Within B3LYP, orthorhombic ordered In0.25Al0.75As0.75Sb0.25 (Amm2) is found to have a calculated energy gap of 1.79 eV.
monoclinic MoSeTe (Pm) (-0.5% (001) biaxial strain) was studied in rev-vdW-DF2, where its mean density of states in a window of roughly ±0.4 eV centred on E_F equals 0.330 states/eV per atom, its strain energy E_s equals 0.558 meV atom⁻¹ and its avg. in-plane stress (+ = tension) equals -0.753 GPa.
tetragonal ordered Mg3Ga0.5Al0.5 (P4/mmm) was studied in r2SCAN meta-GGA, where its mean density of states in a window of roughly ±0.2 eV centred on E_F equals 0.368 states/eV per atom, its arithmetic mean of the Voigt and Reuss shear moduli equals 26.63 GPa, its E_Hill equals 67.55 GPa, its single-crystal elastic constant C11 equals 77.77 GPa, its single-crystal elastic constant C12 equals 33.71 GPa and its single-crystal elastic constant C13 equals 34.34 GPa.
Within HSE06+D3(BJ), C10H12Cl2AgN4O2 (P-1) (at 1.5 GPa) is found to have a calculated energy gap of 0.00 eV.
LaAsO3 (R3m) was studied in r2SCAN meta-GGA, where its single-crystal elastic constant C33 equals 29.66 GPa, its single-crystal elastic constant C44 equals 12.85 GPa, its VRH Poisson's ratio equals 0.389, its polycrystalline P-wave velocity equals 3.890 km/s, its polycrystalline transverse sound velocity equals 1.656 km/s and its elastic Debye temperature θ_D equals 204.8 K.
Within DFT-LDA, trigonal ordered Ga1.5Al1.5P2N (P3m1) (remark: doubtful: it includes the strain energy of another functional's geometry) is found to have a formation enthalpy of -0.54 eV atom⁻¹.
Within HSE06+D3(BJ), trigonal MoTiVS6 (P3m1) (remark: doubtful: the average over energy may be far from the value at the Fermi level itself, and can even change the other way) is found to have a mean density of states in a window of roughly ±0.2 eV centred on E_F of 0.101 states/eV per atom.
orthorhombic AuLaBa2 (Pmmn) was studied in PET-OMat-S (machine-learned potential), where its arithmetic mean of the Voigt and Reuss shear moduli equals 7.22 GPa, its E_Hill equals 18.75 GPa, its VRH Poisson's ratio equals 0.298, its polycrystalline P-wave velocity equals 2.116 km/s, its polycrystalline transverse sound velocity equals 1.134 km/s and its elastic Debye temperature θ_D equals 105.9 K.
hexagonal AlPtMg2 (P63/mmc) was studied in PET-OMat-S (machine-learned potential), where its formation enthalpy equals -0.71 eV atom⁻¹.
cubic AlSc3 (Pm-3m) was studied in optB86b-vdW+U+SOC, where its mean density of states in a window of roughly ±0.4 eV centred on E_F equals 1.274 states/eV per atom.
monoclinic CoPt3O4 (Cc) was studied in PBE+U, where its calculated k-mesh bandgap (can be wider than the actual bandgap, values under 0.1 eV given as 0) equals 0.00 eV.
hexagonal Cu3Nb4 (P6/mmm) was studied in r2SCAN+D3(BJ)-ATM, where its mean density of states in a window of roughly ±0.2 eV centred on E_F equals 0.844 states/eV per atom.
tetragonal Y4La (I4/m) was studied in DFT (PBEsol), where its formation enthalpy equals 0.03 eV atom⁻¹.
hexagonal CrZr6As2 (P-62m) was studied in DFT (PBEsol), where its calculated energy gap equals 0.00 eV.
orthorhombic Fe2AgSbTe4 (Aem2) (-1.2% (001) biaxial strain) was studied in DFT (PBEsol), where its lattice parameter along the a axis equals 8.600 Å, its lattice parameter b equals 8.675 Å, its cell parameter along the c axis equals 12.35 Å, its ρ_calc equals 6.139 g/cm³, its average nearest-neighbor distance equals 2.571 Å and its distance from iron to the closest atom in its first coordination shell equals 2.495 Å.
4H-SiC (P63mc) was studied in GFN1-xTB (tight binding), where its electron effective mass m* equals 0.54 m0. In experiments on it, the electron mass is 0.36 m_e (4H, 300 K).
rhombohedral ordered In0.5Ga0.5Se0.5Te0.5 (R3m) was studied in DFT-LDA, where its mean atomic volume equals 28.7 Å³ per atom.
tetragonal InPt2U (I4/mmm) (+1% (001) biaxial strain) was studied in HSE06 hybrid DFT, where its calculated energy gap equals 0.00 eV.
Within PBEsol+U, cubic TiBaO3 (remark: doubtful: it includes the strain energy of another functional's geometry) is found to have a ΔE (vs. Amm2 phase) of -16.80 meV atom⁻¹.
Within r2SCAN meta-GGA, TiPd5Si (P4/mmm) is found to have a formation enthalpy of -0.70 eV atom⁻¹.
tetragonal Co2Ca2O5 (P4/mmm) was studied in r2SCAN meta-GGA (remark: not the ground state; doubtful), where its magnetic moment per atom equals 0.62 μB/atom.
rhombohedral NbRb3SeTe3 (R3m) was studied in DFT-LDA, where its directionally averaged hole effective mass (harmonic mean) equals 0.764 m0.
Within DFT (PBEsol), MgCo4Zn3 (P4/mmm) (remark: doubtful: it relaxed to a cell whose proportions differ from the given one's by over 8%) is found to have a mean atomic volume of 12.0 Å³ per atom.
Within MACE-MPA-0+D3(BJ) (machine-learned potential), Bi3As5Te6 (Pm) (+2% biaxial strain in the (001) plane) is found to have a mean atomic volume of 28.8 Å³ per atom.
MoO3-II (P21/m) (-1.5% uniaxial deformation along [100]) was studied in rev-vdW-DF2, where its mean atomic volume equals 12.7 Å³ per atom. Measurements on unstrained MoO3 (Pnma) find a volume of 12.69 Å³/atom (diffraction).
cubic AlCoPtMn (F-43m) was studied in DFT (PBEsol), where its formation enthalpy equals -0.51 eV atom⁻¹.
VSnS3Se (Ima2) was studied in DFT (PBEsol) (remark: without LO-TO splitting), where its highest-frequency Γ mode without LO–TO splitting equals 352 1/cm.
monoclinic NiCuCo10 (Cm) was studied in EAM (force field), where its mean atomic volume equals 11.2 Å³ per atom.
orthorhombic RhAs (Pnma) (-0.8% uniaxial deformation along [001]) was studied in r2SCAN meta-GGA, where its lattice parameter along the a axis equals 5.692 Å, its lattice parameter b equals 3.624 Å, its cell parameter along the c axis equals 6.044 Å, its ρ_calc equals 9.473 g/cm³, its average nearest-neighbor distance equals 2.427 Å and its distance from arsenic to the closest atom in its first coordination shell equals 2.427 Å. Experimentally, RhAs (Pnma) has a = 5.65, b = 3.6, c = 6.06 Å (on the paper's own axes). Experimentally, unstrained RhAs (cherepanovite, Pnma) has a density of 9.72 g/cm³ (natural mineral with minor Ru, Pt, Ni, calculated from X-ray cell).
tetragonal Ni3PtPd3Mn (P-4m2) was studied in PBEsol+DMFT, where its maximum dynamically screened moment of a d shell in the paramagnetic state equals 3.843 Bohr magnetons and its maximum short-time (τ = 0) d-shell moment equals 3.958 Bohr magnetons.
rhombohedral Ag3K2FrSb2 (R-3m) was studied in DFT (PBEsol) (remark: doubtful), where its ε(0) equals 13.7.
orthorhombic Sn3GeSi2 (C2221) was studied in PET-OMat-S (machine-learned potential), where its arithmetic mean of the Voigt and Reuss shear moduli equals 32.68 GPa, its E_Hill equals 79.96 GPa, its highest Gamma-point phonon wavenumber of the calculated cell equals 328.1 1/cm, its ΔE relative to the I-4m2 configuration equals -0.683 meV atom⁻¹, its VRH Poisson's ratio equals 0.223 and its Vickers hardness (empirical model) equals 4.935 GPa.